When LuLaRu6Si4 in P6/mmm, no. 191 (at 3 GPa) is calculated with r²SCAN, the cell volume per atom is 16.0 Å³/atom.
When Ba3ZrTi2O9 in Pmm2, no. 25 is calculated with r²SCAN, the cell volume per atom is 13.7 Å³/atom.
When Cu3Au-type VPt3 is calculated with revPBE, the cell volume per atom is 15.2 Å³/atom. In the lab, it shows a volume of 14.59 Å³/atom (diffraction).
We ran r²SCAN on Ni5Cd4Ga in P4/m, no. 83 and found that its cell volume per atom is 14.1 Å³/atom.
We ran Stillinger-Weber (force field) on CdHgSe2 in P-4m2, no. 115 and found that its cell volume per atom is 27.9 Å³/atom.
We ran GGA-PBEsol on Y2Re2AlSb in Amm2, no. 38 and found that its cell volume per atom is 20.5 Å³/atom.
We ran r²SCAN on LiZnF3 in Pm-3m and found that its cell volume per atom is 9.0 Å³/atom.
When CdNiSeTe in Cm, no. 8 is calculated with PET-OMat-S (machine-learned potential), the cell volume per atom is 26.4 Å³/atom.
We ran PET-OMat-S (machine-learned potential) on MnCoAlSn in F-43m, no. 216 and found that its cell volume per atom is 15.2 Å³/atom.
We ran GGA-PBEsol on Ti3NbCo8 in R3m, no. 160 (+3% isotropic strain within the (11-20) plane) and found that its cell volume per atom is 12.4 Å³/atom.
We ran LDA on BaCaHfTiO6 in I-4, no. 82 (-1.5% isotropic strain within the (001) plane) and found that its cell volume per atom is 12.1 Å³/atom.
We ran LDA on In3P2As in P3m1, no. 156 and found that its cell volume per atom is 25.7 Å³/atom.
When Mo4S4Se3Te in P3m1, no. 156 (+1.5% isotropic strain within the (0001) plane) is calculated with GFN1-xTB (tight binding) (remark: doubtful: it relaxed to a cell whose proportions differ from the given one's by over 8%), the cell volume per atom is 19.4 Å³/atom.
When B2 CoGa in Pm-3m, no. 221 (-3% isotropic strain within the (001) plane) is calculated with r²SCAN, the cell volume per atom is 11.4 Å³/atom. When unstrained CoGa (Pm-3m) is measured, the volume is 11.92 Å³/atom (diffraction).
We ran r²SCAN on KCdWNbO6 in F-43m and found that its cell volume per atom is 12.5 Å³/atom.
We ran MACE-MPA-0 (machine-learned potential) on NbGa3 in I4/mmm, no. 139 and found that its cell volume per atom is 15.8 Å³/atom. Experimentally, it has a volume of 15.65 Å³/atom (293 K, diffraction).
When CoRh in P-6m2, no. 187 is calculated with MACE-MPA-0 (machine-learned potential), the cell volume per atom is 12.9 Å³/atom.
When Ba2Si in Fm-3m, no. 225 (+0.75% isotropic strain within the (001) plane) is calculated with GGA-PBEsol, the cell volume per atom is 40.5 Å³/atom.
When Pd5Hg in P3m1 is calculated with SevenNet-0 (machine-learned potential), the cell volume per atom is 16.5 Å³/atom.
When Ag6AsPO8 in P23, no. 195 (at 16 GPa) is calculated with GGA-PBE, the cell volume per atom is 12.8 Å³/atom.
We ran r2SCAN+D3(BJ) on MnC2O6 in P21/c, no. 14 (opposite spins on successive (001) layers) and found that its cell volume per atom is 13.3 Å³/atom. Experimentally, MnC2O6 (C2/c) has a volume of 14.68 Å³/atom (diffraction).
When W2Rh2C in R-3m (-1.5% biaxial strain in the (0001) plane) is calculated with GGA-PBEsol, the cell volume per atom is 12.6 Å³/atom.
When ZrNi6Si6 in P6/mmm, no. 191 (ε_[0001] = +1.5%, uniaxial) is calculated with PET-OMat-S (machine-learned potential), the cell volume per atom is 12.4 Å³/atom.
We ran MACE-MPA-0 (machine-learned potential) on Mg10AlAs in Amm2 (-2.4% uniaxial strain along [010]) and found that its cell volume per atom is 21.6 Å³/atom.